First-principles data

B2C in #8 was studied in HSE, where its theoretical least direct gap equals 3.72 eV, its density equals 1.96 g/cm³ and its energy above competing phases equals 348 meV/atom. Sr2VTcO6 in Cmmm was studied in r2SCAN+U, where its largest atomic moment equals 1.41 μB and its magnetisation equals 0.10 T. Within GGA-PBE, europium ruthenium boride (EuRu4B4) in #86 is found to have an energy of formation of -0.4 eV/atom. Within r²SCAN, the Ca-Cu compound CaCu5 in #191 is found to have a density of 6.72 g/cm³, a cohesive energy of 3.71 eV/atom and a states at Fermi level of 0.38 per eV per atom. CsMo2OBr5 in #123 was studied in r2SCAN+U+rVV10, where its density equals 4.64 g/cm³ and its energy above competing phases equals 268 meV/atom. Within r2SCAN+rVV10, LiClO4·H2O in P1 is found to have a density of 1.85 g/cm³ and a cohesive energy of 3.24 eV/atom. Within r2SCAN+U, CeIBr2 in #63 (remark: the magnetic order is undecided) is found to have a net moment of 0.2 μB/atom. Within r2SCAN+U, barium iron titanium oxide (BaFe3Ti4O12) in #204 is found to have an energy of formation of -2.7 eV/atom. Within r2SCAN+rVV10, neodymium lead antimonide (NdPbSb2) in #59 (no spin) is found to have an energy of formation of -0.7 eV/atom. Within r2SCAN+U, potassium cobalt manganese fluoride (KCoMnF6) in #119 is found to have an energy of formation of -2.7 eV/atom. Within DD-r2SCANH with spin-orbit coupling, cesium potassium gold oxide (CsK2AuO2) in #62 is found to have an excess of the least direct gap over the band gap by DD-r2SCANH of 0.07 eV. Within r²SCAN, lithium yttrium platinum arsenide (Li2YPt2As2) in #166 is found to have a density of 8.50 g/cm³, a cohesive energy of 4.48 eV/atom and a states at Fermi level of 0.269 per eV per atom. barium tellurite in #161 was studied in r2SCAN+rVV10, where its energy of formation equals -2.1 eV/atom. Ba2B7O8N3 in #5 was studied in r²SCAN, where its density equals 3.41 g/cm³, its energy above competing phases equals 21 meV/atom and its cohesive energy equals 6.64 eV/atom. Within r²SCAN, barium hafnium rhenium oxide (Ba2HfReO6) in #225 (no spin) is found to have an energy of formation of -2.9 eV/atom. Rb2HfOF4 in Pnma was studied in r2SCAN+rVV10, where its density equals 5.31 g/cm³, its energy above competing phases equals -24 meV/atom and its cohesive energy equals 5.43 eV/atom. Rb3(OH)3·2H2O in Pm was studied in r2SCAN+rVV10, where its density equals 3.16 g/cm³ and its cohesive energy equals 3.55 eV/atom. Within HSEsol, sodium zinc antimonide in #129 is found to have a net moment of 0.0 μB/atom. Within r²SCAN, Mg3Pd4Pt2Cu3 in P-4m2 (no spin) is found to have a theoretical band gap of 0.0 eV. Within r2SCAN+rVV10, cesium silver fluoride (Cs2AgF6) in #36 (remark: the magnetic order is undecided) is found to have a largest atomic moment of 0.37 μB, a magnetisation of 0.00 T and a lead of parallel spins over the best other order of 0.0 meV per magnetic atom. lithium copper oxide (LiCu2O2) in #12 was studied in r²SCAN, where its energy of formation equals -1.1 eV/atom. In the lab, LiCu2O2 (Pnma) shows a formation enthalpy of -555.8 kJ/mol (powder, 298 K, HCl solution calorimetry at room temperature). Within TASK, BeCN2 in #119 is found to have a theoretical excess of the least direct gap over the band gap in TASK of 0.53 eV. Within PBE linear response, mean field, sodium lithium manganese phosphide (Na3Li2Mn6P6) in #35 (transition: Néel) is found to have a mean-field Néel temperature by linear response of 907 K. Within r2SCAN+U+rVV10, Na2MnF5 in P-1 is found to have a density of 3.24 g/cm³ and an energy above competing phases of 32 meV/atom.